Task: estimate the rev-vdW-DF2 result for HfNb2O6 (C222).
Answer: N(E) within ~0.2 eV of E$_F$ 0.626 states/eV per atom

Task: estimate the DFT-LDA result for Sn$_5$CdMg$_2$O$_8$ (Pm).
Answer: computed E$_g$ (direct) 1.058 eV

Task: estimate the DFT (PBE) result for FeMo (P4/mmm).
Answer: magnetization M 0.94 μB per atom

Task: estimate the DFT (PBEsol) result for wurtzite AlP (P6$_3$mc) (P = 0.5 GPa).
Answer: lattice parameter a 3.854 Å, lattice parameter c 6.328 Å, crystal density 2.364 g/cm³, avg. NN distance r$_{NN}$ 2.362 Å, smallest first-neighbour distance of phosphorus 2.362 Å and distance from phosphorus to the furthest atom in its first coordination sphere 2.372 Å
Experimentally, AlP (cubic, F-43m) at ambient pressure has a density of 2.4 g/cm³ (300 K).

Task: estimate the RPBE result for CsCl-type HgLi (using the LiIn cell parameters).
Answer: N(E) within ~0.2 eV of E$_F$ 0.314 states/eV per atom and ⟨v$_F$⟩ 11.48 10⁵ m/s

Q: What does DFT (PBEsol) give for Bi$_2$LaLi (P4/nmm) (uniaxial [110] strain of +0.75%)?
A: The tension-positive uniaxial stress is 0.388 GPa.

Q: What does DFT (PBE) give for AlAgAu$_4$La$_2$ (R$\bar{3}$m)?
A: The crystal density is 10.92 g/cm³, the avg. NN distance r$_{NN}$ is 2.862 Å, the lattice parameter a is 5.167 Å, the lattice parameter c is 23.70 Å and the average distance from the Al site to its 14 nearest neighbors is 3.278 Å.

Task: estimate the r2SCAN meta-GGA result for AuCu2Sn3 (Cm) (-0.75% biaxial strain in the (001) plane).
Answer: distance from copper to the furthest atom in its first coordination sphere 2.916 Å and perpendicular strain ε$_⊥$ along the (001) normal 0.841 %

Task: estimate the DFT (PBE) result for β-V$_2$H (C2/m) (ε$_{biax}$ = -3% in the (001) plane).
Answer: lattice parameter a 4.309 Å, cell length b 2.867 Å, lattice parameter c 4.604 Å, crystal density 6.051 g/cm³, avg. NN distance r$_{NN}$ 1.799 Å and smallest first-neighbour distance of hydrogen 1.799 Å
When V2H (C2/m) is measured, a = 4.457, b = 3.002, c = 4.476 Å (powder, 300 K, on the paper's own axes).

Q: What does r2SCAN meta-GGA give for AgTi$_2$ (I4/mmm) (P = 3 GPa)?
A: The N(E) within ~0.2 eV of E$_F$ is 0.627 states/eV per atom and the ⟨v$_F$⟩ is 3.630 10⁵ m/s.

Q: What does MS2 give for AlGaSb$_2$ (Pmc2$_1$) (under +3.6% shear between [100] and [010])?
A: The computed E$_{gap}$ is 0.61 eV.

Task: estimate the HSE06@PBE result for a sheet of Sb2S3.
Answer: ionization potential (IP) 5.68 eV

Q: What does HSE06 hybrid DFT give for B3P2As (Cmc21)?
A: The computed E$_{gap}$ is 1.75 eV.

Q: What does DFT (PBE) give for WSnO$_5$ (Pm)?
A: The smallest first-neighbour distance of tungsten is 1.807 Å and the distance from tungsten to the furthest atom in its first coordination sphere is 2.074 Å.

Q: What does DFT (PBE) give for GeZrO4 (P21/m) (on the lattice of HfZrO4)?
A: The avg. NN distance r$_{NN}$ is 1.882 Å and the average distance from the Ge site to its 4 nearest neighbors is 1.853 Å.

Q: What does PET-OMat-S (machine-learned potential) give for HfZrO4 (I41/a) (+4.5% shear strain between [110] and [001])?
A: The E$_{strain}$ is 0.968 meV/atom and the τ is 0.549 GPa.